DFT-PBEsol run on Ti3NiPd2Ge3 in Amm2, No. 38, +4.5% uniaxial deformation along [100], cell otherwise fixed finished: density of states N(E) averaged over approximately E_F ± 0.2 eV = 0.652 states/eV per atom, E_strained − E_unstrained = 20.46 meV/atom, uniaxial stress (tension positive) = 9.514 GPa
PET-MAD-S 1.6 (machine-learned potential) run on Al3B2As4Sb in R3m, No. 160 finished: volume per atom = 20.2 Å^3/atom
MN15-L run on AgAlTe2 (silver aluminium telluride) in P-4m2, No. 115 finished: calculated lowest direct bandgap = 1.276 eV [measured: AgAlTe2 (I-42d): band gap = 2.27 eV]
MACE-MPA-0 (machine-learned potential) run on Sc3CoAl3Sn2 in P-62m, No. 189 finished: G_Hill = 47.61 GPa, modulus of elasticity (Hill average) = 119.3 GPa, C11 = 127.0 GPa, C12 = 54.24 GPa, C13 = 55.03 GPa, C33 = 144.7 GPa
r2SCAN+D4 run on coesite (silicon dioxide) finished: calculated band-gap energy = 6.53 eV [measured: SiO2 (amorphous, fused silica): band gap = 9.0 eV (298 K)]
DFT-PBEsol run on YMn2Si2 in I4/mmm, No. 139 finished: density of states N(E) averaged over approximately E_F ± 0.2 eV = 0.533 states/eV per atom, spin polarization ratio near the Fermi energy = -7.75 %, largest atomic spin magnetic moment = 1.697 Bohr magnetons [measured: ordered moment = 2.4 μB (for Mn, 80 K, neutron powder diffraction)]
DFT-PBEsol run on TiPdPtAu in I-4m2, No. 119 finished: C13 = 175.8 GPa, C33 = 317.6 GPa, C44 = 114.3 GPa, intraband plasma frequency ω_p (isotropic average) = 4.181 eV, basal-plane Drude plasma energy ħω_p = 3.761 eV, c-axis Drude plasma frequency = 4.915 eV
DFT-PBEsol run on Al4CSO3 in Cmc21, No. 36 finished: B_0 = 126 GPa
rVV10 run on Sn2TiS3Se3 in P3m1, No. 156, at a pressure of 1 GPa finished: calculated band-gap energy = 0.19 eV
OFR2 run on PdPtF6 in R-3, No. 148, -1% axial strain in the [0001] direction finished: volume per atom = 12.9 Å^3/atom [measured: unstrained PdPtF6 (R-3): volume = 13.11 Å³/atom (diffraction)]
PET-OMat-S (machine-learned potential) run on Fe2CoPb in F-43m, No. 216 finished: B_0 = 116 GPa
DFT-r2SCAN run on AlB2-type manganese diboride, strained +2.25% in shear between [0001] and [11-20] finished: density of states N(E) averaged over approximately E_F ± 0.4 eV = 0.144 states/eV per atom, frequency of the highest optical mode at Γ in the computed cell = 904.9 cm^-1, E_strained − E_unstrained = 1.582 meV/atom, shear stress σ_s = 2.841 GPa
DFT-HSE06 run on Ba4Ca2HfO8 in I4/mmm, No. 139 (remark: doubtful: the cell and its end members may not have kept one structure) finished: mixing energy relative to Ba6HfO8 and Ca6HfO8 in the Fm-3m structure = 113.3 meV/atom
HISS run on BeCd2Te3 in Cc, No. 9 finished: calculated band-gap energy = 2.62 eV
DFT (LDA) run on MoCo3 in I4/mmm, No. 139 finished: density of states N(E) averaged over approximately E_F ± 0.4 eV = 1.273 states/eV per atom, spin polarization ratio near the Fermi energy = -9.08 %, largest atomic spin magnetic moment = 0.598 Bohr magnetons
PET-OMat-S+D3(BJ) (machine-learned potential) run on CoGa2Se4 in I-42m, No. 121, +1.5% (001) biaxial strain, out-of-plane dimension fixed finished: frequency of the highest optical mode at Γ in the computed cell = 270.4 cm^-1, E_strained − E_unstrained = 3.290 meV/atom, ⟨σ_∥⟩ (tension positive) = 1.453 GPa